DFT results

CoRu2B2(201) surface (space group P4/mbm) by r2SCAN -> surface energy 2.22 J m-2
CaRhIn2 (space group Pnma) by r2SCAN -> average volume per atom 22.3 Å³ per atom
Sc2O3 (space group R-3), without spin polarization by r2SCAN+rVV10 -> mass density 3.86 g cm⁻³, cohesive energy per atom 7.28 eV atom⁻¹; vs experimental value: Sc2O3 (D5_3, Ia-3): density = 3.89 g/cm³; Sc2O3 (Ia-3): cohesive energy = 7.07 eV per atom (heats of formation)
VS2 (space group R3m) by r2SCAN+rVV10 -> mass density 3.61 g cm⁻³, energy relative to competing phases 15 meV per atom, cohesive energy per atom 4.73 eV atom⁻¹, total density of states (TDOS) at E_F 0.09 per eV per atom
SrGd2O4 (space group Pnma) by PBEsol -> ΔE(f → empty bands) in the Hubbard-I limit 8.8 eV
Cs5Au6 (space group Cmmm) by r2SCAN -> E_form -0.34 eV atom⁻¹
Rb2GeS3(001) surface (space group C2/m) by r2SCAN -> surface energy 0.21 J m-2
NbSe3 (space group P2_1/m) by r2SCAN+rVV10 -> average volume per atom 21.8 Å³ per atom; vs experimental value: volume = 21.30 Å³/atom (diffraction)
Li5Cu2Si2 (space group P-3m1), (0001) surface by RPBE -> hydrogen adsorption energy calculated with the RPBE functional 0.39 eV, RPBE adsorption energy of OH -0.54 eV, RPBE adsorption energy difference ΔE_H − ΔE_OH 0.94 eV
Ca4MgO5 (space group I4) by r2SCAN -> hole polaron level above the VBM 1.49 eV, E_ST (hole) 0.435 eV
Ba2BiInS5 (space group Cmc21) by HSE06 -> calculated lowest direct bandgap 2.76 eV, calculated energy gap including spin-orbit interaction 2.05 eV; vs experimental value: band gap = 1.55 eV
Ti3Cr2Ge3(10-10) surface (space group P6_3/mcm), without spin polarization by r2SCAN+rVV10 -> surface energy 2.22 J m-2
Sc2O2(TeO3) (space group P2_1/c) by r2SCAN -> elastic shear modulus 53 GPa, elastic modulus (E) 133 GPa
zinc-blende BP (space group F-43m), Rh on B's site by the study of a defect (r2SCAN, against HSE06's band edges) -> defect formation energy for a midgap Fermi level, minimized over the allowed atomic chemical potentials 3.24 eV
M'-LuTaO4(010) surface (space group P2/c) by the study of adsorption in HSE06+D4 (starting from r2SCAN's structures) -> energy of adsorption of OH from the D4-corrected HSE06 hybrid functional 2.16 eV
PdCu5 (space group Cmmm) by r2SCAN -> E_form -0.07 eV atom⁻¹